Computed values

GeSiN$_{2}$O (space group Cc, No. 9), +1.5% isotropic strain within the (001) plane / DFT-PBEsol / volume per atom 13.2 A^3/atom
Ba$_{2}$TaTiO$_{6}$ (space group P4/mmm, No. 123) / DFT-PBEsol / electronic density of states near the Fermi level (within about 0.2 eV) 0.209 states/eV per atom
SnSi$_{5}$ (space group I-4m2, No. 119) / DFT (LDA) (remark: without LO-TO splitting) / highest phonon wavenumber at q = 0 (without LO–TO splitting) 487 cm-1
SnGeS2 (space group Cm), +0.75% biaxial strain in the (001) plane / DFT (LDA) / E(ε) − E(0) 0.430 meV per atom / mean biaxial stress (tension positive) 0.539 GPa
Sr$_{2}$TiNbO$_{6}$ (space group P4/mmm, No. 123) / DFT-PBE / ΔH$_{f}$ -3.00 eV atom⁻¹
CaCu5-type LaCo$_{5}$, -2% isotropic strain within the (0001) plane / DFT (LDA) / magnetic moment per atom 1.09 Bohr magnetons per atom; vs experimental value: unstrained LaCo5 (CaCu5 type, P6/mmm): saturation moment per atom 1.18 μB (4.2 K)
gamma′-Cu$_{3}$Al, -3% (001) biaxial strain, out-of-plane dimension fixed / PET-OMat-S (machine-learned potential) / E(ε) − E(0) 23.25 meV per atom / mean biaxial stress (tension positive) -11.02 GPa
PbSi$_{2}$Ge$_{3}$ (space group P3m1, No. 156), +2.25% isotropic strain within the (0001) plane / LAK / electronic density of states near the Fermi level (within about 0.2 eV) 0.077 states/eV per atom / E(ε) − E(0) 10.49 meV per atom / mean biaxial stress (tension positive) 2.819 GPa
Ga5AlSb6 (space group P3m1), at 6 GPa / DFT-PBE / m$_{e}$* 0.05 m_e
PbSi$_{4}$C$_{4}$Sn (space group R3m, No. 160) / DFT (LDA) (remark: doubtful: it includes the strain energy of another functional's geometry) / ΔH$_{f}$ -0.06 eV atom⁻¹
Mg3H4O5 (space group P-3m1), +1% uniaxial strain along [1-100] / SevenNet-l3i5+D3(BJ) (machine-learned potential) / E(ε) − E(0) 0.405 meV per atom / stress along the uniaxial loading direction (positive for tension) 1.572 GPa
ordered Ba$_{0.5}$Sr$_{0.5}$HfO$_{3}$ (space group P4/mmm, No. 123) / SevenNet-0 (machine-learned potential) / volume per atom 14.5 A^3/atom
Cu$_{3}$TaAs$_{2}$I$_{2}$ (space group Cmm2, No. 35) / DFT-HSE06 / calculated bandgap 1.08 eV
RuCo$_{3}$ (space group Pm-3m, No. 221) / DFT-PBE / ΔH$_{f}$ 0.16 eV atom⁻¹
LiCoGa2 (space group Fm-3m) / DFT-PBEsol / elastic stiffness c44 100.5 GPa / polycrystalline Poisson's ratio ν (Hill average) 0.288 / polycrystalline P-wave velocity 5.359 km s⁻¹ / transverse acoustic velocity v$_{T}$ in polycrystalline form 2.924 km s⁻¹ / elastic-constant Debye temperature T$_{D}$ 420.2 K
ordered Mg$_{0.5}$Cd$_{0.5}$S (space group R3m, No. 160) / DFT-PBEsol (remark: without LO-TO splitting) / highest phonon wavenumber at q = 0 (without LO–TO splitting) 335 cm-1
Ba$_{2}$PbTiO$_{6}$ (space group Fm-3m, No. 225) / LAK / volume per atom 14.6 A^3/atom
hcp Fe (space group P63/mmc), +3% uniaxial strain along [11-20], other dimensions held / PET-OMAD-S (machine-learned potential) / frequency of the lowest Γ-point optical mode (negative values denote imaginary frequencies) 242.8 cm-1
ordered W$_{0.5}$Mo$_{0.5}$SSe (space group Pm, No. 6), -0.5% isotropic strain within the (001) plane / GFN1-xTB (tight binding) / calculated bandgap 1.27 eV; vs experimental value: W0.5Mo0.5SSe (alloy, P63/mmc): optical gap 1.74 eV (nanostructure, UV-Vis absorbance)
MnBiSbTe$_{4}$, atomically thin sheet, biaxially strained in plane by +2.4% / DFT-HSE06 / maximum spin magnetic moment on a single atom 4.473 Bohr magnetons
WSeTe (space group P63mc), +0.75% biaxial strain in the (0001) plane / PBE+D3(BJ) / strain component in the direction normal to (0001) -0.308 %
Ta5VN6 (space group Cm) / DFT-PBEsol / ΔH$_{f}$ -1.29 eV atom⁻¹
Be2Zn3S4Se (space group R3m), +0.8% uniaxial strain along [11-20] / DFT-PBEsol / volume per atom 17.8 A^3/atom
ordered Al$_{0.2}$Ga$_{0.8}$As (space group I-4, No. 82) / DFT-r2SCAN / bulk modulus B$_{0}$ 74 GPa
Sr$_{3}$GeS (space group P3m1, No. 156), +1% isotropic strain within the (0001) plane / DFT (LDA) / calculated direct gap E$_{g}$,dir 0.681 eV
24R-SiC, +1.2% isotropic strain within the (0001) plane / DFT-PBE / E(ε) − E(0) 5.237 meV per atom / mean biaxial stress (tension positive) 6.588 GPa
ordered Ga$_{0.5}$Al$_{1.5}$O$_{3}$ (space group R-3, No. 148), +2% (0001) biaxial strain, out-of-plane dimension fixed / DFT (LDA) / E(ε) − E(0) 12.94 meV per atom / mean biaxial stress (tension positive) 10.84 GPa
Ga4P2AsSb (space group Amm2) / GFN1-xTB (tight binding) / elastic-constant Debye temperature T$_{D}$ 297.8 K
W$_{2}$MoN$_{3}$ (space group P-6m2, No. 187) / DFT-PBEsol (remark: without LO-TO splitting) / highest phonon wavenumber at q = 0 (without LO–TO splitting) 501 cm-1
ordered Al$_{0.75}$Ga$_{0.25}$N (space group Pm-3m, No. 221), under 6 GPa / PET-OMat-S (machine-learned potential) (remark: without LO-TO splitting) / highest phonon wavenumber at q = 0 (without LO–TO splitting) 680 cm-1
ordered Hf$_{0.5}$Ti$_{0.5}$O$_{2}$ (space group I4$_{1}$/a, No. 88) / HSEsol / calculated direct gap E$_{g}$,dir 5.056 eV
CaSnO$_{2}$ (space group P4mm, No. 99) / DFT-r2SCAN / elastic stiffness c33 28.77 GPa / elastic stiffness c44 2.13 GPa